DFT results

Q: What does HSE06 give for RaSiF6 (R-3m)?
A: The cell volume per atom is 14.1 Å3/atom.

Q: What does r2SCAN give for ScMn3Fe3P4 (P-6m2)?
A: The cell volume per atom is 12.4 Å3/atom.

Q: What does r2SCAN+rVV10 give for Na2Mn3S4 (Cm)?
A: The cell volume per atom is 21.2 Å3/atom.

Q: What does r2SCAN+rVV10 give for TlHgF3 (R3c) (non-spin-polarized)?
A: The cell volume per atom is 15.5 Å3/atom.

Q: What does r2SCAN give for Mn4PdZn (P4/mmm)?
A: The cell volume per atom is 14.5 Å3/atom.

Task: estimate the r2SCAN result for (S4)(AsF6)2 (C2/m).
Answer: cell volume per atom 16.4 Å3/atom

Q: What does r2SCAN+rVV10 give for MoKrI3 (Pmma)?
A: The cell volume per atom is 38.0 Å3/atom.

Q: What does r2SCAN give for PaPtSi (I41md)?
A: The cell volume per atom is 19.8 Å3/atom.

Task: estimate the r2SCAN+rVV10 result for PbMnO3 (P2/c).
Answer: cell volume per atom 14.0 Å3/atom

Task: estimate the r2SCAN result for KCd3InO5 (R3m).
Answer: cell volume per atom 13.9 Å3/atom

Task: estimate the r2SCAN+U result for NaAlSiO4 (R3) (non-spin-polarized).
Answer: cell volume per atom 13.3 Å3/atom
Experiment gives NaAlSiO4 (P32) a volume of 13.44 Å³/atom (300 K, diffraction).

Task: estimate the r2SCAN result for NaCuTe (P-43m).
Answer: cell volume per atom 27.1 Å3/atom
In experiments on NaCuTe (P4/nmm), the volume is 22.73 Å³/atom (diffraction).

Task: estimate the r2SCAN result for PbMoF5 (Amm2).
Answer: cell volume per atom 19.5 Å3/atom

Q: What does r2SCAN give for Mn2Cr4Te7S (R3m)?
A: The cell volume per atom is 26.1 Å3/atom.

Q: What does r2SCAN give for Ta3BeB5 (R32)?
A: The cell volume per atom is 9.3 Å3/atom.

Task: estimate the r2SCAN result for LuY2Rh3Pb3 (Amm2).
Answer: cell volume per atom 21.5 Å3/atom